DFT results

(001) WMo2Si6 surface (space group C222), 6.5 Å film | PET-OMAD-S (machine-learned potential) | surface energy: 2.0 J m⁻²
(11-20) WC-type niobium mononitride surface, 10.3 Å film | PET-OMat-S (machine-learned potential) | surface energy: 2.7 J m⁻²
(110) orthorhombic AIS surface, 10.6 Å film | r2SCAN | ionization energy: 6.0 eV
PbSi5 (space group P3m1), Ga substituting for Pb (GaPb), 1 in 4 | PBE | ΔE_sub: -1.4 eV
(010) ordered Ge0.5Si0.5O2 surface (space group P21/c), 4.4 Å film | PBEsol | conduction band minimum below the vacuum level: 5.6 eV
ordered W0.5Mo0.5Si2 (space group C2/m) | PBE (remark: doubtful: it includes the strain energy of another functional's geometry) | enthalpy of formation: -0.4 eV per atom
PtS2 (platinum(IV) sulfide) (space group P-3m1), isolated sheet, 3 layers | PBE+D3(BJ) | cleavage energy Ecl: 0.6 J m⁻²
LiH (lithium hydride) (space group Fm-3m) | B3LYP | calculated energy band gap: 4.8 eV
Nb2CP MAX phase, neutral missing P atom (VP), 32-atom cell | PBEsol | D(E) averaged from about 0.4 eV below to about 0.4 eV above EF: 0.374 states/eV per atom
ScGaN2 (space group P3m1) | HSE06 | calculated minimum vertical band gap: 3.564 eV
AlN (aluminum nitride) (space group Fm-3m), (001) facet, 4.0 Å film | PBEsol | nearest-neighbor distance averaged over all atoms: 2.025 Å | film thickness (nucleus to nucleus): 2.119 Å | minimum nearest-neighbour distance: 2.025 Å
HfSnO4 (space group Cmmm) | r2SCAN | mean atomic volume: 12 Å³ per atom
rock-salt CdS (space group Fm-3m), Sb substituting for S, 1 in 16 | PET-OMat-S (machine-learned potential) | ΔE_sub: 2.2 eV
NbW2Mo2 (space group Fmmm), (010) surface, 9.0 Å film | PBEsol | nearest-neighbor distance averaged over all atoms: 2.678 Å | film thickness (nucleus to nucleus): 6.810 Å | minimum nearest-neighbour distance: 2.657 Å
(110) TiNbSi4 surface (space group F222), 4.1 Å film | PBEsol (remark: doubtful) | D(E) averaged from about 0.2 eV below to about 0.2 eV above EF: 0.763 states/eV per atom
(001) RuCoSi2 surface (space group P21), 4.6 Å film | PBEsol | surface energy: 2.2 J m⁻²
TiVGe2Si2 (space group F222) | r2SCAN | D(E) averaged from about 0.2 eV below to about 0.2 eV above EF: 0.322 states/eV per atom
ordered HgTe0.25S0.75 (space group P-43m) | PBEsol+D3(BJ) | enthalpy of formation: -0.2 eV per atom
(100) Si3CGe2 surface (space group I-4m2), 3.6 Å film | PBEsol | nearest-neighbor distance averaged over all atoms: 2.087 Å | film thickness (nucleus to nucleus): 5.745 Å | minimum nearest-neighbour distance: 1.806 Å
Ta3Nb2Si2C3 (space group Imm2) | PBEsol (remark: doubtful: the cell and its end members may not have kept one structure) | alloy formation enthalpy from the Immm parent compounds Ta3Nb2C5 and Ta3Nb2Si5: 295.1 meV per atom
(10-10) Y2In surface (space group P63/mmc), 4.6 Å film | PBEsol | surface energy: 1.2 J m⁻²
(10-11) Mn4Cu surface (space group R-3m), 4.2 Å film | PET-OMat-S (machine-learned potential) | surface energy: 2.5 J m⁻²
(100) HfCoNiSi2 surface (space group I-4m2), 3.7 Å film | PBE (remark: doubtful: it includes the strain energy of another functional's geometry) | surface energy: 2.3 J m⁻²
Al7P4As3 (space group R3m), neutral As vacancy (site 3 of 3), 42-atom cell | HSE03 | calculated widest DOS gap near the Fermi level EF: 0.673 eV | calculated HOMO-LUMO gap: 0.000 eV
Ag2Cr3Se4S2Te (space group P3) | WC | D(E) averaged from about 0.4 eV below to about 0.4 eV above EF: 0.460 states/eV per atom | spin polarization near EF: 69.14 % | highest spin moment of any atom: 0.684 μB
ordered Sc0.5Al0.5N (space group Cm) | SevenNet-0 (machine-learned potential) | enthalpy of formation: -1.5 eV per atom
(110) HfZr2CN2 surface (space group I4mm), 9.2 Å film | LDA | calculated energy band gap: 0.0 eV
Mo3FeCo2B3 (space group Amm2) | MACE-MPA-0 (machine-learned potential) | transverse sound velocity vt of the polycrystalline aggregate: 3.739 km s⁻¹ | ΘD (elastic): 575.6 K
AgCrP2Se6 (space group C2), sheet, 2 layers | r2SCAN | net spin moment: 0.3 Bohr magnetons per atom
orthorhombic tin(II) selenide (space group Pnma), isolated sheet, 1 layer | HSEsol | ionization energy: 4.7 eV [lab value: SnSe (orthorhombic (GeS-type, Pnma)): ionisation energy = 4.92 eV ((100) face, XPS secondary cut-off)]
CaIn2P2 (space group P63/mmc), (11-20) surface, 4.0 Å film | PBEsol | calculated minimum vertical band gap: 0.639 eV
PdAuSn8 (space group C222) | PBE | lowest optical phonon frequency at Γ (imaginary shown as negative): 36.14 cm^-1